Computed values

PBEsol predicts that CdZnNb2S7 (C2) (remark: doubtful) has an electron band mass of 1.23 m₀.
r2SCAN predicts that AsMnPt (P-62m, No. 189) (no spin) has a computed E_gap of 0.0 eV.
LAK predicts that ordered AlP0.8As0.2 (I-4m2, No. 119) has a hole effective mass m_h* harmonically averaged over directions of 0.408 m₀.
r2SCAN predicts that calcite-type AlBO3 (R-3c) has a ρ_calc of 3.600 g/cm^3, a mean NN distance of 1.487 angstrom, an a-axis lattice constant of 4.465 angstrom, a cell length c of 13.75 angstrom and a mean Al-site bond distance (CN = 6) of 1.925 angstrom. In experiments on it, a = 4.464, c = 13.745 Å (diffraction).
PET-OMat-S (machine-learned potential) predicts that Ag2BaSe2 (I4/mmm, No. 139) has an arithmetic mean of the Voigt and Reuss shear moduli of 17.43 GPa, a polycrystalline Young's modulus (Hill) of 46.57 GPa, an elastic stiffness c11 of 81.33 GPa, an elastic stiffness c12 of 25.24 GPa, an elastic stiffness c13 of 33.79 GPa and an elastic stiffness c33 of 76.99 GPa.
PBEsol gives dimagnesium carbide (Fm-3m, No. 225) (remark: without LO-TO splitting) a highest-frequency Γ mode without LO–TO splitting of 407 cm^-1.
PBEsol gives theta-dinickel silicide (P6_3/mmc, No. 194) (at 5 GPa) a dilatation ΔV/V of -1.996 %.
r2SCAN predicts that ordered Hf0.75Zr0.25O2 (Amm2, No. 38) has a formation enthalpy of -3.9 eV per atom.
PBE predicts that rock-salt SnSe (Fm-3m) has a formation enthalpy of -0.5 eV per atom. When SnSe (Pnma) is measured, the formation enthalpy is -91 kJ/mol.
PBE predicts that auricupride (AuCu3) (-1.6% biaxial strain in the (001) plane) has a mean atomic volume of 13 Å³/atom. In experiments on unstrained AuCu3 (Pm-3m), the volume is 13.08 Å³/atom (diffraction).
PBEsol predicts that Ge2InSbTe5 (P3m1, No. 156) has an electronic DOS in a window of about ±0.4 eV centered on the Fermi energy of 0.331 states/eV per atom.
PBEsol gives ordered CsPbCl1.5Br1.5 (P-4m2, No. 115) (-1% biaxial strain in the (001) plane) a computed smallest valence-to-conduction band gap at the same k-point of 1.481 eV. When unstrained CsPbCl1.5Br1.5 (alloy, Pnma) is measured, the band gap is 2.72 eV.